Calculated properties

[MACE-MPA-0 (machine-learned potential)] 2H-silver indium oxide: V/N = 16 A^3/atom [measured: AgInO2 (R-3m): volume 14.63 Å³/atom (diffraction)]